DFT results

Experiment gives unstrained MgWO4 (wolframite, P2/c) a band gap of 4.06 eV (direct, optical absorption). When wolframite-type magnesium tungsten oxide ((010) plane strained biaxially by -2%) is calculated with HSE06@PBE, the theoretical smallest direct gap is 5.136 eV. We ran HSE06@PBE on rhombohedral yttrium orthoaluminate (YAlO3) in R32 ((0001) biaxial strain, ε∥ = +2%, ε⊥ = 0) and found that its theoretical smallest direct gap is 5.672 eV. We ran DFT-r2SCAN on CuPt-ordered In2PAs ([0001] axis strained uniaxially by -1%) and found that its theoretical smallest direct gap is 0.531 eV. We ran HSE06@PBE on delafossite AgTaN2 ((0001) plane strained biaxially by +2%) and found that its theoretical smallest direct gap is 2.405 eV. In experiments on unstrained HgTe (zincblende, F-43m), the band gap is 0.0 eV (298 K, zero-gap, direct). We ran PBE+D3 on HgTe in P3221 (+1.5% biaxial strain in the (0001) plane) and found that its theoretical smallest direct gap is 0.334 eV. When SnS (Pnma) is measured, the smallest direct gap is 1.3 eV (orthorhombic, bulk). We ran GW (G₀W₀@PBE) on orthorhombic tin(II) sulfide (SnS) in Pnma (remark: doubtful: the k-points may have missed a band edge, or a crossing of bands) and found that its theoretical smallest direct gap is 1.124 eV. We ran DFT-PBE on Zr3TiO8 in C222 (-2.25% biaxial strain in the (100) plane) and found that its theoretical smallest direct gap is 2.929 eV. In the lab, unstrained AlLaO3 (R-3c) shows a band gap of 5.6 eV (single crystal, optical measurement). We ran DFT-PBEsol on cubic AlLaO3 in Pm-3m ([110] axis strained uniaxially by +2%) and found that its theoretical smallest direct gap is 3.298 eV. We ran PW91 on hexagonal K5CuSe3 in P-62m and found that its theoretical smallest direct gap is 0.713 eV. When a two-dimensional crystal of BiSb3Te6 is calculated with GLLB-SC, the theoretical smallest direct gap is 1.497 eV. When monoclinic PbTiTa2Se8 in Cm ((001) biaxial strain, ε∥ = +2.4%, ε⊥ = 0) is calculated with DFT-PBE (remark: doubtful: the gap is so narrow that the bands may be crossed or inverted), the theoretical smallest direct gap is 0.279 eV. In experiments on SiC (F-43m), the smallest direct gap is 5.8 eV (3C, X5v-X1c critical point transition, assigned with band calculation, reflectivity). When 3C-silicon carbide is calculated with DFT-HSE06, the theoretical smallest direct gap is 5.841 eV.